1. bcc tantalum metal, at 8 GPa: PBEsol+SOC density of states within about 0.2 eV of the Fermi energy 1.325 states/eV per atom, Fermi velocity averaged over the Fermi surface 6.166 10⁵ m/s
2. Ce3Tl (No. 221): DFT (PBEsol) density of states within about 0.2 eV of the Fermi energy 3.320 states/eV per atom, Fermi velocity averaged over the Fermi surface 1.257 10⁵ m/s, spin polarization around the Fermi energy 36.50 %, maximum local spin moment 0.651 Bohr magnetons
3. Mn3SnN (R-3m): r2SCAN meta-GGA density of states within about 0.4 eV of the Fermi energy 0.401 states/eV per atom, maximum local spin moment 3.259 Bohr magnetons [measured: Mn3SnN (T1 tetragonal (c/a > 1)): ordered moment 3.5 μB (for Mn, Mn(III) site, approximate, preliminary data, neutron diffraction)]
4. Au4Cu2Pd3Sn3 (No. 156): DFT (PBE) V/N 20.2 Å^3/atom
5. GaAlN2 (P3m1), -1% biaxial strain in the (11-20) plane: GW (G₀W₀@PBE) calculated band gap 4.39 eV
6. HfGeO4 (P-4m2), at 20 GPa: GW (G₀W₀@PBE) calculated minimum direct band gap 2.575 eV
7. SrCaZrTiO6 (I-4), -2% uniaxial strain along [100]: rigid-ion Morse (force field) ΔE vs. the undeformed cell 3.328 meV/atom, uniaxial stress σ (positive in tension) -4.223 GPa
8. HgZn3S4 (No. 6), at 3 GPa: Stillinger-Weber (force field) V/N 20.4 Å^3/atom
9. CdBi4Te7 (No. 164): GFN1-xTB (tight binding) V/N 29.9 Å^3/atom
10. InAl2AsP2 (Cm): PET-OMAD-S (machine-learned potential) GH 34.96 GPa, aggregate Young's modulus Y (VRH) 90.22 GPa, Poisson's ratio νH in the Hill approximation 0.290, HV (empirical estimate) 5.280 GPa, longitudinal sound speed in the polycrystalline material 5.640 km/s, transverse sound velocity vt of the polycrystalline aggregate 3.067 km/s
11. HfTiS4 (P21/m): PBEsol+U (remark: doubtful) directionally averaged hole effective mass (harmonic mean) 0.680 m_0
12. Al3As2Sb (No. 156): r2SCAN meta-GGA compression modulus 68 GPa
13. FeCoNi2B2 (Fmm2): PET-OMat-S (machine-learned potential) E_form -0.26 eV/atom
14. SbNbF8 (No. 12): SevenNet-l3i5 (machine-learned potential) (remark: doubtful: it includes the strain energy of another functional's geometry) E_form -2.59 eV/atom
15. PbBaZr2O6 (P4/mmm): HSE06 hybrid DFT calculated band gap 4.58 eV
16. Mo3Ru3P2 (Pm): r2SCAN meta-GGA density of states within about 0.2 eV of the Fermi energy 0.660 states/eV per atom
17. rock-salt titanium mononitride, +2% uniaxial strain along [001]: DFT (PBE) density of states within about 0.2 eV of the Fermi energy 0.432 states/eV per atom, Fermi velocity averaged over the Fermi surface 6.905 10⁵ m/s, ΔE vs. the undeformed cell 5.810 meV/atom, uniaxial stress σ (positive in tension) 9.491 GPa
18. In2Sb2Se3Te3 (R3m): PBE+D3(BJ) E_form -0.30 eV/atom
19. wurtzite ZnO (P63mc): MACE-MPA-0 (machine-learned potential) V/N 12.4 Å^3/atom [measured: volume 11.80 Å³/atom (diffraction)]
20. Bi2TeSe (No. 156), -1.5% uniaxial strain along [1-100]: r²SCAN+rVV10 calculated minimum direct band gap 0.265 eV
21. W2Te3S, sheet, -1.5% biaxial strain in its plane: r2SCAN meta-GGA (remark: doubtful) electron affinity (EA) 3.76 eV
22. MgCdAl4O8 (No. 216), +1.5% biaxial strain in the (001) plane: DFT (PBE) calculated minimum direct band gap 3.363 eV
23. CsCl-type cesium bromide (No. 221): DFT (PBE) V/N 42.4 Å^3/atom
24. Sr2ZrRuO6 (I4/m): r2SCAN meta-GGA V/N 13.0 Å^3/atom
25. NaAu2Cu2P4 (No. 164): RPBE (remark: doubtful: it includes the strain energy of another functional's geometry) E_form 0.01 eV/atom
26. CsTlCl3 (Fm-3m), +1% uniaxial strain along [110]: r2SCAN meta-GGA mass density 4.230 g/cm^3, mean nearest-neighbour distance 2.906 Å, minimum first-shell distance around Cl 2.604 Å, longest Cl–neighbour distance in the first coordination sphere 2.980 Å, average lateral strain -0.379 %
27. PbTiCl3I3, two-dimensional crystal: HSEsol calculated band gap 2.26 eV
28. Sc2FeO3S (No. 187), spins alternating (0001) planes: DFT (PBE) (remark: doubtful: it includes the strain energy of another functional's geometry) total energy with respect to the ferromagnetically initialised solution -1.78 meV per Fe atom
29. Al2AsP (No. 166): PBE+D3(BJ) calculated band gap 0.00 eV
30. Rb3NbO8 (No. 121): HSE06@PBE calculated minimum direct band gap 5.245 eV
31. TiCl4 (titanic chloride) (No. 13), on the lattice of ZrCl4: PBE+D3(BJ) static k value 6.7
32. Re2SeTe3 (No. 44): DFT (PBE) density of states within about 0.4 eV of the Fermi energy 0.567 states/eV per atom